DFT results

orthorhombic TiNbAl6 (No. 65), -1% uniaxial strain along [100]; DFT-PBEsol; DOS near E_F (about ±0.2 eV) 0.308 states/eV per atom; energy relative to the unstrained structure 1.521 meV per atom; σ_uniaxial (tensile > 0) -3.094 GPa
CuS (P42/mmc), -0.5% uniaxial strain along [110]; DFT (LDA); V/N 17.0 Å³/atom [measured: unstrained CuS (P63/mmc): volume = 16.96 Å³/atom (295 K, diffraction)]
tetragonal ordered GaP0.75As0.25 (No. 115), -1.6% biaxial strain in the (001) plane; DFT (LDA) (remark: without LO-TO splitting); maximum zone-center phonon frequency (no LO-TO splitting) 389 1/cm
orthorhombic TiGeSi (No. 22), -1.5% uniaxial strain along [100]; DFT-PBEsol; lattice parameter a 4.808 Å; lattice parameter b 8.364 Å; unit-cell edge length c 8.668 Å; crystal density 5.662 g/cc; mean nearest-neighbor separation 2.572 Å; distance from silicon to the closest atom in its first coordination shell 2.569 Å
ordered In0.5Ga0.5S, two-dimensional (2D) nanosheet, on the lattice of InGaSe2; DFT-PBE; calculated E_g (direct) 1.435 eV
CdZnTe2 (P3m1); DFT-PBE; B_0 38 GPa
szomolnokite (H2FeSO5) (No. 15); DFT-r2SCAN (remark: not the ground state); V/N 10.0 Å³/atom [measured: volume = 10.12 Å³/atom (298 K, diffraction)]
trigonal GaAl2PAs2 (No. 156), -1.5% uniaxial strain along [0001]; DFT-PBE; lattice parameter a 4.012 Å; unit-cell edge length c 9.660 Å; crystal density 3.755 g/cc; mean nearest-neighbor separation 2.424 Å; distance from arsenic to the closest atom in its first coordination shell 2.456 Å; longest As–neighbour distance in the first coordination sphere 2.463 Å
rhombohedral CrMoC2 (No. 166), +2% biaxial strain in the (0001) plane; rSCAN; total magnetic moment per atom 0.50 Bohr magnetons per atom
EuW4Si2 (Pnnm); PBE+U; formation enthalpy 0.05 eV per atom
tetragonal InPS4 (No. 82), +2% biaxial strain in the (001) plane; DFT (LDA); V/N 22.8 Å³/atom [measured: unstrained InPS4 (I-4): volume = 23.87 Å³/atom (diffraction)]
monoclinic ordered Ge0.5Si0.5OS (No. 5), +1.5% shear strain between [010] and [100]; DFT-PBEsol (remark: doubtful); CBM effective mass 0.94 m₀